Calculated properties

WC predicts that Fe3Zn in Fm-3m (at 5 GPa) has a net spin moment of 1.66 μB per atom.
In experiments on unstrained CoAl (Pm-3m), a = 2.86 Å. In experiments on unstrained CoAl (Pm-3m), the density is 6.07 g/cm³ (pycnometric). PBEsol predicts that B2 cobalt monoaluminide in Pm-3m (under uniaxial strain of +4.5% in the [111] direction) has a unit-cell parameter a of 2.850 angstrom, a ρ_calc of 6.174 g/cm^3, a mean nearest-neighbour (NN) spacing of 2.439 angstrom, a minimum first-shell distance around Al of 2.439 angstrom, a longest Al bond length in the first coordination shell of 2.555 angstrom and an average strain perpendicular to the loading direction of -0.841 %.
PET-MAD-S 1.6+D3(BJ) (machine-learned potential) gives Al4Te2SeS in P3m1 a volume of 27.0 Å3/atom.
PBEsol gives In3GaP4 in P-43m (remark: doubtful) an average electronic part of the relative permittivity of 11.77 and a long-wavelength index of refraction (isotropic average) of 3.431.
As measured, AuIn2 (Fm-3m) has a band gap of 0 eV (a metal, no gap). BLYP+SOC gives CaF2-type AuIn2 a computed VBM–CBM gap of 0.00 eV.
WC predicts that PdAg2ZnAl4 in Amm2 (+1.6% biaxial strain in the (010) plane) has a volume of 15.9 Å3/atom.
LDA predicts that Ni9Al2Ge in P4/mmm (+2.25% equibiaxial strain in (100)) has a net spin moment of 0.07 μB per atom.
Measurements on Ta2O5 (Amm2) find a band gap of 4.0 eV (powder, diffuse reflectance). r2SCAN gives ditantalum pentoxide in I4/mmm a computed direct gap Eg,dir of 2.150 eV.
PBEsol gives an ultrathin sheet of SnCdS2 (keeping the SnCdSe2 lattice) (remark: doubtful) an electron affinity of 4.30 eV.
PET-OMAD-S (machine-learned potential) predicts that CdHgSSe in R3m (-1.5% equibiaxial strain in (0001)) has a ΔE vs. the undeformed cell of 3.343 meV per atom and an average in-plane stress (σxx + σyy)/2 (tensile > 0) of -1.333 GPa.
GW (G0W0 from PBE) predicts that YLuO3 in P3m1 (remark: doubtful: the result may have an error that comes from the set-up or the analysis) has a computed VBM–CBM gap of 4.45 eV.
PBE gives PbSnSTe in C2/m (under uniaxial strain of -1% in the [010] direction) a longest Sn bond length in the first coordination shell of 3.219 angstrom and an average strain perpendicular to the loading direction of 0.302 %.